{"formula": "HfNbV2O8", "sg": "C2/m", "case": "+2.4% (100) biaxial strain", "xc": "RPBE", "magnetic moment [μB/atom]": 0.25}
{"formula": "VTaGe2", "sg": "R-3m", "xc": "optB88-vdW", "magnetic moment [μB/atom]": 0.19}
{"formula": "Fe4CoPt5", "sg": "P4/mmm", "case": "ε_[100] = -2.25%, uniaxial", "xc": "BLYP", "magnetic moment [μB/atom]": 1.47}
{"formula": "CdMnS2", "sg": "Cm", "xc": "DFT-PBE", "magnetic moment [μB/atom]": 1.25}
{"formula": "D022 Mn3Ga", "sg": "I4/mmm", "xc": "DFT (LDA)", "magnetic moment [μB/atom]": 0.36, "measured": "saturation moment per atom 0.26 μB (D022)"}
{"formula": "NbTiV2O8", "sg": "Pm", "xc": "RPBE", "magnetic moment [μB/atom]": 0.25}
{"formula": "Hf2Co12P7", "sg": "P-6", "case": "AFM, alternating (0001) planes", "xc": "DFT (LDA)", "magnetic moment [μB/atom]": 0.16}
{"formula": "MnPtNi6", "sg": "P4/mmm", "case": "on the lattice of MnCoNi6", "xc": "DFT (LDA)", "magnetic moment [μB/atom]": 0.51}
{"formula": "NaCrSe2", "sg": "R-3m", "case": "under biaxial strain of +3% in the (0001) plane, other dimensions fixed", "xc": "PW91", "magnetic moment [μB/atom]": 0.75, "measured": "unstrained NaCrSe2 (R-3m): saturation moment per atom 0.75 μB (single crystal, in a saturating field, 2 K, SQUID magnetometry)"}
{"formula": "Ca2FeSnO6", "sg": "P4/mmm", "case": "keeping the Sr2FeSnO6 lattice", "xc": "DFT-PBEsol", "magnetic moment [μB/atom]": 0.34}
{"formula": "Eu2GeP2", "sg": "Ibam", "xc": "PBE+U", "magnetic moment [μB/atom]": 2.86}
{"formula": "Sr2HfRuO6", "sg": "C2/m", "xc": "RPBE", "magnetic moment [μB/atom]": 0.20}